First-principles data

InGa2As3 in P3m1, +0.8% biaxial strain in the (10-10) plane by GGA-PBEsol (remark: without LO-TO splitting) → highest zone-center phonon frequency 250 cm-1
Sr3ZnIrO6 in R-3c by GGA-PBEsol → formation energy -2.13 eV/atom
VSe2, sheet, on the lattice of NbSe2 by DFT-LDA (remark: doubtful) → density of states within about 0.2 eV of the Fermi level 0.831 states/eV per atom, spin polarisation near the Fermi level -1.16 %
TlGaPAs in Pmm2 by GGA-PBE → lowest optical phonon at the zone centre (negative if imaginary) 46.96 cm⁻¹
diindium trisulfide (In₂S₃) in R-3m by PBE+D3(BJ) → lowest optical phonon at the zone centre (negative if imaginary) -81.20 cm⁻¹
NbCrN₂ in P-6m2, on the lattice of NbVN2 by GGA-PBE → mean distance to the nearest neighbour 2.128 Å, mean distance from the Cr site to its 6 nearest neighbours 2.098 Å
LuDyNi₁₂P₇ in P-6 by GGA-PBE → lattice constant a 9.010 Å, lattice constant c 3.666 Å
Cd₃STe₂ in P-3m1 by GGA-PBEsol → volume 24.5 Å³/atom
Cs₂PbSnBr₆ in Fm-3m, +1.6% uniaxial strain along [001], other dimensions held by r²SCAN → mean distance to the nearest neighbour 3.176 Å, shortest distance from Cs to its first shell of neighbours 4.159 Å, longest distance from Cs to its first shell of neighbours 4.192 Å
Sb₂SSeTe, ultrathin sheet by DFT-LDA → calculated band gap 0.92 eV
Al₂GaN₃ in P3m1 by GGA-PBEsol → elastic constant C33 371.5 GPa, elastic constant C44 101.3 GPa, Poisson's ratio (Hill average) 0.257, Vickers hardness (empirical estimate) 17.26 GPa, longitudinal speed of sound in a polycrystal 9.063 km/s, transverse speed of sound in a polycrystal 5.182 km/s
Zr3Cr2Ga6 in Pmmn by GGA-PBE → net magnetic moment 0.00 μB/atom
FeCo₃ in Pmm2 by DFT-LDA → density of states within about 0.2 eV of the Fermi level 1.395 states/eV per atom, mean Fermi velocity 1.893 10⁵ m/s, spin polarisation near the Fermi level -23.46 %, largest spin moment on one atom 2.205 μB
15R-zinc monosulfide by Stillinger-Weber (force field) → volume 19.7 Å³/atom; vs expt.: volume = 19.85 Å³/atom (15-layer polytype, diffraction)
In3ScO6 in R-3, R-3 order with 50% unlike pairs by SevenNet-0 (machine-learned potential) → volume 13.0 Å³/atom
hafnium germanate (HfGeO₄) in I4₁/a, +6.75% shear strain between [100] and [001] by GGA-PBEsol (remark: doubtful) → mean electron effective mass 0.73 m_e
platinum disulphide (PtS₂) in P-3m1 by optB88-vdW → volume 18.8 Å³/atom; vs expt.: volume = 18.26 Å³/atom (diffraction)
Nb₄CN₃ in Cmmm by SevenNet-0 (machine-learned potential) → formation energy -0.86 eV/atom
AuCuV₂S₄ in P-6m2 by PET-OMat-S (machine-learned potential) → elastic constant C44 22.11 GPa
CsLuC₂O₆ in C2/c, at 10 GPa by GGA-PBEsol → density 5.899 g/cm³, mean distance to the nearest neighbour 1.522 Å, shortest distance from O to its first shell of neighbours 1.267 Å, longest distance from O to its first shell of neighbours 1.307 Å, change in volume -20.11 %
4H-metallic silver, started as P63/mmc by SCC-DFTB (tight binding) → bulk modulus 106 GPa; vs expt.: Ag (Fm-3m): bulk modulus = 103.6 GPa
WTiSi₂ in Pmm2, -1% biaxial strain in the (001) plane by PET-MAD-S 1.6 (machine-learned potential) → volume 14.4 Å³/atom
diyttrium trichloride (Y₂Cl₃) in C2/m, +2.4% biaxial strain in the (001) plane by AM05 (remark: doubtful) → hole mass (harmonic mean over directions) 3.038 m_e
cubic hafnium(IV) oxide by GGA-PBE → formation energy -3.37 eV/atom; vs expt.: HfO2 (monoclinic, P21/c): formation enthalpy = -1144.7 kJ/mol (298 K)
Rb₃K₃Ag₂O₂ in P4mm by GGA-PBE → energy relative to the P-4m2 order -0.505 meV/atom
cubic perovskite BaMoO3 in Pm-3m by r²SCAN → lattice constant a 4.042 Å, density 7.073 g/cm³, mean distance to the nearest neighbour 2.188 Å; vs expt.: a = 4.04 Å (cubic perovskite), density = 7.079 g/cm³ (perovskite type, X-ray cell volume)
InGaAl₂P₄ in Pm, -0.75% uniaxial strain along [010] by HSE06@PBE → calculated smallest direct gap 2.275 eV
ruthenia (RuO₂) in P4₂/mnm by GGA-PBEsol → density of states within about 0.2 eV of the Fermi level 0.563 states/eV per atom
B2 ScCd, at 1 GPa by CHGNet 0.3.0 (machine-learned potential) → bulk modulus 50 GPa
CsKAu₂ in P4/mmm by GGA-PBE → lowest optical phonon at the zone centre (negative if imaginary) 29.87 cm⁻¹
forsterite (dimagnesium silicate) in Pnma, -4.5% uniaxial strain along [100] by GGA-PBEsol → volume 10.1 Å³/atom; vs expt.: unstrained Mg2SiO4 (Pnma): volume = 10.36 Å³/atom (295 K, diffraction)
BaSrHf₂O₆ in Fm-3m by GGA-PBEsol → shear modulus (Hill average) 108.1 GPa, Young's modulus (Hill average) 269.1 GPa, elastic constant C11 362.6 GPa, elastic constant C12 82.41 GPa, elastic constant C44 90.77 GPa